Calculated properties

CsCNS in Pnma, #62, +1% (001) biaxial strain
functional: DFT (PBEsol)
V/N: 26 Å3/atom
experiment: unstrained CsCNS (Pnma): volume = 26.31 Å³/atom (diffraction)

In2Ga4As5Sb in P3m1, #156, +2% [11-20] uniaxial strain
functional: PET-OMat-S (machine-learned potential)
V/N: 27 Å3/atom

C2Si5 in R3m
functional: PET-OMAD-S (machine-learned potential)
V/N: 15 Å3/atom

Si7C4Ge3 in R3m, at 6 GPa
functional: DFT-LDA
V/N: 13 Å3/atom

zinc-blende GaSb in F-43m, +3% biaxial strain in the (001) plane
functional: MACE-MPA-0 (machine-learned potential)
V/N: 31 Å3/atom

reidite (ZrSiO4) in I41/a, #88
functional: DFT (PBEsol)
V/N: 10 Å3/atom
experiment: volume = 9.81 Å³/atom (diffraction)

MnCoPd3Ni3 in P-4m2, #115
functional: SevenNet-l3i5 (machine-learned potential)
V/N: 13 Å3/atom

ordered Al0.75In0.25 in Pm-3m, #221, +0.75% (111) biaxial strain
functional: DFT (PBE)
V/N: 19 Å3/atom

LiYFeF6 in Cc, #9
functional: PBE+U
V/N: 13 Å3/atom

W3MoB8 in P3m1
functional: PET-OMat-S (machine-learned potential)
V/N: 9 Å3/atom

MgSn2O3 in Cmc21
functional: MACE-MPA-0 (machine-learned potential)
V/N: 18 Å3/atom

LiAs in P63/mmc, #194
functional: DFT (PBE)
V/N: 17 Å3/atom
experiment: LiAs (P21/c): volume = 18.01 Å³/atom (diffraction)

ordered Hf0.5Ti0.5N in P-6m2, #187, +1% [1-100] uniaxial strain
functional: DFT (PBE)
V/N: 11 Å3/atom

wurtzite AlSb in P63mc
functional: DFT (PBEsol)
V/N: 29 Å3/atom
experiment: AlSb (F-43m): volume = 28.86 Å³/atom (diffraction)

ordered InGa0.5Al0.5O3 in P-6m2, #187, +1% (11-20) biaxial strain
functional: DFT-LDA
V/N: 11 Å3/atom

BiTaO4 in I41/amd, #141, -1% [001] uniaxial strain
functional: DFT (PBEsol)
V/N: 16 Å3/atom
experiment: unstrained BiTaO4 (Pnna): volume = 13.72 Å³/atom (diffraction)